First-principles data

## CeThO4 (space group I41/amd)
r2SCAN+rVV10 results
mean atomic volume: 13.9 Å^3/atom

## tetragonal ReW7Si4 (space group P4/mmm, #123)
r2SCAN results
mean atomic volume: 14.6 Å^3/atom

## MgTcSi62 (space group R3m)
r2SCANh results
mean atomic volume: 19.9 Å^3/atom

## KLa3Te4 (space group P63/mmc)
r2SCAN+rVV10 results
mean atomic volume: 36.0 Å^3/atom

## Sr6WO6F6 (space group R-3)
r2SCAN+rVV10 results
mean atomic volume: 15.8 Å^3/atom

## cubic Cu3Th3Sb4 (space group I-43d, #220)
r2SCAN results
mean atomic volume: 23.2 Å^3/atom

## Mg2In4Te5 (space group P-6m2)
r2SCAN+rVV10 results
mean atomic volume: 31.6 Å^3/atom

## rhombohedral OsSc6NaBr12 (space group R-3, #148)
r2SCAN results
mean atomic volume: 28.0 Å^3/atom

## Hf2SnN4 (space group Imma)
r2SCAN results
mean atomic volume: 13.3 Å^3/atom

## KTa4Si8N16 (space group P-6m2)
r2SCAN results
mean atomic volume: 12.6 Å^3/atom

## Hf3O4(CO4) (space group I-42m)
r2SCAN results
mean atomic volume: 10.0 Å^3/atom

## orthorhombic RuCaO4 (space group Pbcn, #60)
r2SCAN+rVV10 results
mean atomic volume: 12.9 Å^3/atom

## tetragonal Hf4N5 (space group I4/m, #87)
r2SCAN results
mean atomic volume: 12.6 Å^3/atom

## GdAl23Si6O48 (space group Pm)
r2SCAN results
mean atomic volume: 9.6 Å^3/atom

## orthorhombic MoV2HfO10 (space group Pmn21, #31)
r2SCAN+rVV10 results
mean atomic volume: 16.7 Å^3/atom

## cubic CaCl2 (space group Pa-3, #205)
r2SCAN results
mean atomic volume: 25.8 Å^3/atom
measured: CaCl2 (Pnnm): volume = 28.09 Å³/atom (diffraction)